Calculated properties

Ti2Nb3Si3 (space group P63/mcm)
functional: r2SCAN meta-GGA
remark: the magnetic order is undecided
max. atomic moment: 0.15 μ_B
saturation magnetic polarisation J_s: 0.08 T
magnitude of the spin polarisation of the Fermi-level density of states: 1 %
magnetic energy difference ΔE = E_other − E_FM (lowest-energy other order): 2.4 meV per magnetic atom

Gd3Sc3Pd2Ge (space group P-62m)
functional: GGA-PBE
max. atomic moment: 7.12 μ_B
saturation magnetic polarisation J_s: 1.30 T
magnitude of the spin polarisation of the Fermi-level density of states: 9 %
magnetic energy difference ΔE = E_other − E_FM (lowest-energy other order): 7 meV per magnetic atom

LaNi4Cu (space group P-6m2)
functional: r2SCAN meta-GGA
max. atomic moment: 0.34 μ_B
saturation magnetic polarisation J_s: 0.14 T
magnitude of the spin polarisation of the Fermi-level density of states: 55 %
magnetic energy difference ΔE = E_other − E_FM (lowest-energy other order): 14 meV per magnetic atom

FeAsO4 (space group P-1)
functional: r2SCAN+U
max. atomic moment: 3.89 μ_B
saturation magnetic polarisation J_s: 0.00 T
magnetic energy difference ΔE = E_other − E_FM (lowest-energy other order): -26 meV per magnetic atom
experiment: FeAsO4 (P21/c): ordered moment = 4.01 μB (for Fe, 4.2 K, time-of-flight neutron powder diffraction)

ReOsSi3 (space group P-4c2)
functional: r2SCAN meta-GGA
remark: the magnetic order is undecided
max. atomic moment: 0.31 μ_B
saturation magnetic polarisation J_s: 0.11 T
magnitude of the spin polarisation of the Fermi-level density of states: 6 %
magnetic energy difference ΔE = E_other − E_FM (lowest-energy other order): 3 meV per magnetic atom

TmNi4Au (space group F-43m)
functional: r2SCAN meta-GGA
remark: 4f moments left out; the magnetic order is undecided
max. atomic moment: 0.41 μ_B
saturation magnetic polarisation J_s: 0.19 T
magnitude of the spin polarisation of the Fermi-level density of states: 69 %
magnetic energy difference ΔE = E_other − E_FM (lowest-energy other order): 2 meV per magnetic atom

LaGdAl2O6 (space group R32)
functional: r2SCAN meta-GGA
remark: the magnetic order is undecided
max. atomic moment: 6.88 μ_B
saturation magnetic polarisation J_s: 0.77 T
magnetic energy difference ΔE = E_other − E_FM (lowest-energy other order): 0.0 meV per magnetic atom

Hf2MnInPb2 (space group P4/mmm)
functional: r2SCAN meta-GGA
remark: the magnetic order is undecided
max. atomic moment: 3.46 μ_B
saturation magnetic polarisation J_s: 0.00 T
magnitude of the spin polarisation of the Fermi-level density of states: 0.0 %
magnetic energy difference ΔE = E_other − E_FM (lowest-energy other order): -2.7 meV per magnetic atom